compound, space group, case, theory, result, experiment
NbTaC, "P3m1, trigonal", -, DFT-PBE, average volume per atom 14.1 Å3/atom, -
lithium manganese(III) oxide, "Fddd, orthorhombic", biaxially strained by -2.25% in the (001) plane, RPBE, largest local spin magnetic moment μ_spin 3.358 μB, "LiMnO2 (Pmmn): ordered moment 3.69 μB (for Mn, at 11 K, by neutron diffraction, on a powder)"
aluminum tantalate, "P2/c, monoclinic", -, HSE06@PBE, theoretical VBM–CBM gap 5.44 eV, -
BiTaK₂O₆, "P4/mmm, tetragonal", -, DFT-PBE, formation energy -1.85 eV atom⁻¹, -
Pb5C4Ge, R3m, -, r2SCAN+rVV10, N(E) within ~0.2 eV of EF 0.213 states/eV per atom, -
titanium nitride, "Fm3̄m, cubic", at 9 GPa, MS2, total density of states (TDOS) at EF 0.395 states/eV per atom; avg. Fermi velocity vF 7.552 10⁵ m/s; Hill shear modulus 220.9 GPa; isotropic Young's modulus in the Voigt–Reuss–Hill (VRH) scheme 546.6 GPa; C11 753.8 GPa; C12 143.6 GPa, "TiN (Fm-3m) at ambient pressure: shear modulus 173 GPa (Brillouin scattering), Young's modulus 343 GPa; TiN (cubic, Fm-3m) at ambient pressure: C11 625 GPa, C12 165 GPa"
IrTiSi₂, "P2₁/m, monoclinic", biaxially strained by +1% in the (001) plane, DFT-r2SCAN, cell length a 4.732 Å; b lattice parameter 4.021 Å; c-axis lattice parameter 6.099 Å; mass density 8.613 g/cm^3; mean distance to the closest neighbouring atom 2.445 Å; min. Ir–1NN distance 2.434 Å, -
wurtzite silicon carbide, -, -, DFT-PBEsol, Debye temperature ΘD from the average sound velocity 1135 K, "SiC (3C, F-43m): Debye temperature 1200 K (quoted as acoustic-phonon Debye temperature, approximate)"